Simulation summary

Compound	Symmetry	Method	Remark	Result	measured
Cd₂Zn₂Te₃S	C2	DFT-HSE06	-	calculated smallest direct band-gap energy Eg,dir 1.81 eV	-
CaYAlO4	I4mm	DFT-r2SCAN	-	r2SCAN high-frequency relative permittivity 3.82	-
rubidium calcium chloride	R-3c	r2SCAN+rVV10	-	calculated VBM–CBM gap 5.96 eV	-
R-Nb2O5	C2/m	DFT-HSE06	-	calculated smallest direct band-gap energy Eg,dir 4.44 eV	Nb2O5 (orthorhombic, Pbam): band gap = 3.5 eV
indium monosulfide	P6₃/mmc	DFT-HSE06	-	calculated VBM–CBM gap 1.70 eV	InS (orthorhombic, Pnnm): band gap = 2.11 eV (single crystal, 10 K, optical absorption)
Ti₂Cu₃(001) surface	P4/nmm	r2SCAN+rVV10	-	E_vac − EF 4.75 eV	-
β-SrCN2	R-3m	G0W0 with spin-orbit coupling	-	calculated VBM–CBM gap 5.49 eV	-
TbFe₄C	P6/mmm	DFT-r2SCAN	-	formation energy from the elements -0.07 eV atom⁻¹	-
ScGa	Cmcm	DFT-r2SCAN	the magnetic order is undecided	total magnetic moment per atom 0.10 μB per atom	-
Ti₄CN₃	R-3m	DFT-r2SCAN	-	rms electron velocity at the Fermi level 6.29 10⁵ m/s; a-axis plasma frequency 6.44 eV; ωp (E ∥ b) 6.44 eV; plasma frequency ωp along c 5.52 eV	-
lithium diselenide(001) surface	P-1	DFT-r2SCAN	-	γ_surf 0.18 J m-2	-
cubic indium phosphide(331) surface	F-43m	r2SCAN+rVV10	may be polar	γ_surf 1.11 J m-2	InP (F-43m): surface energy = 0.86 J/m² (single crystal, (110) face, indentation bend fracture)